rhombohedral Li3Ga2 (R-3m) (+3.6% shear deformation between [0001] and [11-20]) was studied in DFT-PBEsol, where its phonon-limited resistivity at 300 K equals 12 μΩ cm.
tetragonal LaRhSi3 (I4mm) (using the LaRhGe3 cell parameters) was studied in DFT-PBEsol, where its phonon-limited resistivity at 300 K equals 37 μΩ cm.
Within DFT-PBEsol, B2 GaRu (Pm-3m) is found to have a phonon-limited resistivity at 300 K of 11 μΩ cm.
Measurements on Ti2AlC (P63/mmc) at ambient pressure find a resistivity of 22.7 μΩ cm (ceramic). Within DFT-PBEsol, Ti2AlC MAX phase (5 GPa) is found to have a phonon-limited resistivity at 300 K of 10 μΩ cm.
In the lab, unstrained YNi2B2C (I4/mmm) shows a resistivity of 36 μΩ cm (single crystal, 300 K). tetragonal YNi2B2C (yttrium nickel borocarbide) (I4/mmm) ((001)-plane biaxial strain: -1%) was studied in DFT-PBEsol, where its phonon-limited resistivity at 300 K equals 32 μΩ cm.
rhombohedral Ti2CAs (R-3m) was studied in DFT-PBEsol, where its phonon-limited resistivity at 300 K equals 68 μΩ cm.
trigonal TaNbGe (P3m1) was studied in DFT-PBEsol, where its phonon-limited resistivity at 300 K equals 28 μΩ cm.
In experiments on unstrained Nb2AlC (P63/mmc), the resistivity is 39 μΩ cm (295 K). Within DFT-PBEsol, Nb2AlC MAX phase (P63/mmc) (+3.6% uniaxial strain along [0001]) is found to have a phonon-limited resistivity at 300 K of 16 μΩ cm.
ScH2 (Fm-3m) (on the lattice of TiH2) was studied in DFT (r2SCAN), where its phonon-limited resistivity at 300 K equals 8 μΩ cm.
tetragonal HfZrC2 (P4/mmm) was studied in DFT-PBEsol, where its phonon-limited resistivity at 300 K equals 16 μΩ cm.
Within DFT-PBEsol, CsCl-type HfOs is found to have a phonon-limited resistivity at 300 K of 4 μΩ cm.
Measurements on LaH2 (Fm-3m) at ambient pressure find a resistivity of 30 μΩ cm (295 K). Within DFT-PBEsol, fluorite-type lanthanum dihydride (Fm-3m) (2.5 GPa) is found to have a phonon-limited resistivity at 300 K of 15 μΩ cm.